compound; space group; case; theory; remark; result; experiment
NaAlH4; C2/m; -; DFT-PBE; -; "density 0.72 g/cm³; cohesive energy 2.38 eV/atom"; NaAlH4 (I41/a): density = 1.24 g/cm³ (298 K)
trigonal OsReCl6 (osmium rhenium chloride); P-31m; -; DFT-r2SCAN; -; "largest atomic moment 1.48 μB; magnetisation 0.03 T; size of the spin polarisation at Fermi level 73 %"; -
tetragonal intermetallic Mn4NiRh2Pd; I4/mmm; -; DFT-r2SCAN; -; energy of formation -0.41 eV per atom; -
β-MgSO4; -; -; DFT-r2SCAN; -; volume 11.4 Å³ per atom; volume = 11.35 Å³/atom (diffraction)
monoclinic PoSeS; Cm; -; r2SCAN+D4; -; energy of formation -0.02 eV per atom; -
Cr2Nb4O13; C2/m; -; r2SCAN+U; -; calculated band gap 1.80 eV; -
rhombohedral Zr3Te4S; R-3m; -; r2SCAN+rVV10; -; "density 6.27 g/cm³; energy above competing phases 33 meV/atom; cohesive energy 5.12 eV/atom; states at Fermi level 0.27 per eV per atom"; -
monoclinic Mo2TcO8 (molybdenum technetium oxide); C2/m; -; HSE06+D3; -; calculated band gap 2.41 eV; -
trigonal Tl3Be2Br11 (thallium beryllium bromide); P321; -; r2SCAN+rVV10; -; energy of formation -0.80 eV per atom; -
orthorhombic HgIBr; Pnma; -; r2SCAN+D4; -; volume 37.1 Å³ per atom; -
cubic ZnSeS; P2_13; -; HSEsol; -; calculated band gap 1.97 eV; -
LuZnPS; P63mc; start: r²SCAN; G0W0@r2SCAN; -; "least direct gap by G0W0 from r2SCAN 3.34 eV; excess of the least direct gap over the band gap by G0W0 from r2SCAN 1.36 eV"; -
Tm2Ir3Cu; R-3m; -; DFT-PBEsol; -; energy to lift an f electron into the empty bands, in the Hubbard-I limit 4.4 eV; -
tetragonal Pb2VO4 (lead vanadium oxide); I4/mmm; -; DFT-r2SCAN; -; volume 13.9 Å³ per atom; -
monoclinic V5O6 (vanadium oxide); C2/m; -; DFT-r2SCAN; -; "largest atomic moment 1.81 μB; magnetisation 0.00 T; lead of parallel spins over the best other order -281 meV per magnetic atom"; -
orthorhombic NaPtAs (sodium platinum arsenide); Pnma; -; DFT-r2SCAN; -; energy of formation -0.54 eV per atom; -
rock-salt ScS; -; -; DFT-r2SCAN; -; "density 3.62 g/cm³; energy above competing phases 16 meV/atom; cohesive energy 5.60 eV/atom; states at Fermi level 0.51 per eV per atom"; density = 3.66 g/cm³ (NaCl type, 298 K)
Co2GaS3Cl; Cm; -; DFT-r2SCAN; -; calculated least direct gap 1.30 eV; -
cubic Ba2ScRuO6 (barium scandium ruthenium oxide); Fm-3m; -; DFT-r2SCAN; -; "density 6.36 g/cm³; energy above competing phases -99 meV/atom; cohesive energy 5.91 eV/atom"; -
Mn5O4(OH)4Br2; Cm; -; DFT-PBE; -; "largest atomic moment 3.88 μB; magnetisation 0.13 T; lead of parallel spins over the best other order -98 meV per magnetic atom"; -
LuNi2Pb; Fm-3m; -; DFT-r2SCAN; -; volume 16.6 Å³ per atom; -
orthorhombic RbAuSe (rubidium gold selenide); Cmcm; start: r²SCAN; GW (G0W0@r2SCAN); -; calculated band gap 3.39 eV; -
YFeI; P-3m1; -; r2SCAN+rVV10; the magnetic order is undecided; net moment 0.39 μB per atom; -
orthorhombic Na2ZnTiO4 (sodium zinc titanium oxide); C222_1; -; DFT-HSE06; -; energy of formation -2.27 eV per atom; -
B3PS3; C2221; -; DFT-HSE06; -; calculated band gap 2.08 eV; -
orthorhombic SrBr2 (strontium bromide); Pbcn; -; DFT-r2SCAN; -; energy of formation -2.40 eV per atom; SrBr2 (P4/n): formation enthalpy = -171 kcal/mol (298 K)
hexagonal MoKrI3; P6_3/mmc; -; r2SCAN+rVV10; -; net moment 0.00 μB per atom; -
orthorhombic Pa2Mo2O11 (protactinium molybdenum oxide); Pmm2; -; DFT-r2SCAN; -; net moment 0.00 μB per atom; -
orthorhombic TlReOCl5; Ama2; -; r2SCAN+rVV10; -; volume 26.2 Å³ per atom; -
trigonal Th2HfTe6 (thorium hafnium telluride); P-31m; -; DFT-HSE06; -; calculated band gap 1.24 eV; -
tetragonal intermetallic Fe2CuAl; I4/mmm; -; DFT-PBE; -; volume 12.2 Å³ per atom; -
Mg(OH)Cl; P21/m; -; vdW-DF3-opt2; -; exfoliation energy 25.7 meV/Å²; -